formula  symmetry  case  observed  theory  remark  result
TaK3O8  I-42m, no. 121  -  -  WC  -  hole mass (harmonic mean over directions) 3.760 m_e
IrRu3  P-3m1, no. 164  +2% biaxial strain parallel to (11-20), zero out-of-plane strain  -  DFT-PBEsol  -  calculated band gap 0.00 eV
ZrSnTe4  P-3m1  +1% biaxial strain in the (0001) plane  -  DFT (LDA)  -  density of states within about 0.2 eV of the Fermi level 0.351 states/eV per atom
NiPd2Co  P3m1, no. 156  -  -  PET-OMat-S (machine-learned potential)  -  bulk modulus 174 GPa
Zn2SSe  R3m, no. 160  uniaxial strain ∥ [0001]: +2.4%  -  SevenNet-0 (machine-learned potential)  -  energy relative to the unstrained cell 3.542 meV/atom; uniaxial stress, positive in tension 2.159 GPa
orthorhombic cesium lead bromide  -  -  -  HSE06@PBE  -  calculated band gap 3.62 eV
FeGe2  Fmmm  +4.5% shear strain between [100] and [001]  unstrained FeGe2 (I4/mcm): ordered moment = 1 μB (for Fe, 4.2 K, approximate)  DFT-PBEsol  -  density of states within about 0.4 eV of the Fermi level 0.469 states/eV per atom; largest spin moment on one atom 1.282 μB; shear stress 3.156 GPa
SnGaAg  I4mm, no. 107  (001) in-plane biaxial strain of +2%  -  DFT-PBEsol  -  density of states within about 0.2 eV of the Fermi level 0.408 states/eV per atom; mean in-plane stress, positive in tension 0.442 GPa
D03 GaFe3  -  -  GaFe3 (Pm-3m): volume = 12.67 Å³/atom (diffraction)  TPSS  -  volume 11.6 Å³ per atom
Ni3Mn2CrP3  Amm2, no. 38  (010) in-plane biaxial strain of -1%  -  DFT-PBEsol  -  lattice constant a 3.403 Å; lattice constant b 10.06 Å; lattice constant c 5.772 Å; density 7.239 g/cm³; mean distance to the nearest neighbour 2.236 Å; shortest distance from Mn to its first shell of neighbours 2.317 Å
TiSiC2  P6_3mc, no. 186  -  -  PET-OMAD-S (machine-learned potential)  -  shear modulus (Hill average) 77.32 GPa; Young's modulus (Hill average) 203.1 GPa; elastic constant C11 319.7 GPa; elastic constant C12 105.3 GPa; elastic constant C13 122.9 GPa; elastic constant C33 289.9 GPa
InGaS3  C2/m  -0.5% biaxial strain in the (001) plane  unstrained InGaS3 (P61): band gap = 2.73 eV (imaging spectroscopic ellipsometry)  rev-vdW-DF2  -  calculated band gap 0.60 eV
Bi2InGa  P3m1, no. 156  -  -  DFT-PBE  doubtful  density of states within about 0.2 eV of the Fermi level 0.098 states/eV per atom
MgSr2Ge2O7 melilite  -  uniaxial strain ∥ [001]: +0.5%  -  DFT-PBEsol  doubtful  hole mass (harmonic mean over directions) 5.646 m_e
WMo3  P2/m  -  -  PET-MAD-S 1.6 (machine-learned potential)  without LO-TO splitting  highest zone-center phonon frequency 221 cm⁻¹
B4P2AsSb  R3m, no. 160  -  -  mBJ  -  calculated band gap 0.78 eV
Sn2Ge3Se2Te3  Cm, no. 8  (001) in-plane biaxial strain of -1.5%  -  PET-OMAD-S (machine-learned potential)  -  energy relative to the unstrained cell 3.001 meV/atom; mean in-plane stress, positive in tension -1.159 GPa
Si2GeSn  P3m1, no. 156  -  -  GFN1-xTB (tight binding)  -  volume 25.1 Å³ per atom
Zn3SSeTe  P3m1, no. 156  +1.5% biaxial strain parallel to (0001), zero out-of-plane strain  -  DFT (LDA)  -  calculated band gap 0.15 eV
MnMgSe2  Cm, no. 8  (001) in-plane biaxial strain of +0.5%  -  DFT-PBE  -  lattice constant a 15.57 Å; lattice constant b 4.255 Å; lattice constant c 9.927 Å; density 3.720 g/cm³; mean distance to the nearest neighbour 2.565 Å; shortest distance from Se to its first shell of neighbours 2.544 Å
In8Se7S  Cm, no. 8  -  -  PBE+D3(BJ)  -  formation energy -0.49 eV per atom
Zn5Cd3S5Se3  Cm, no. 8  uniaxial strain ∥ [010]: +1.6%  -  SevenNet-0 (machine-learned potential)  -  volume 23.7 Å³ per atom
Ni2PtIrSi4  Pm, no. 6  -  -  PET-OMat-S (machine-learned potential)  -  volume 13.5 Å³ per atom
BiFeSrBaO6  F-43m, no. 216  P = 4 GPa  -  DFT-PBEsol  not the ground state  calculated band gap 0.00 eV